Computed values

Experiment gives Li2O (Fm-3m) a C44 of 59 GPa (300 K, inelastic neutron scattering). At the LAK level, antifluorite Li2O shows an elastic constant C44 of 62.4 GPa and an elastic constant C66 of 62.4 GPa.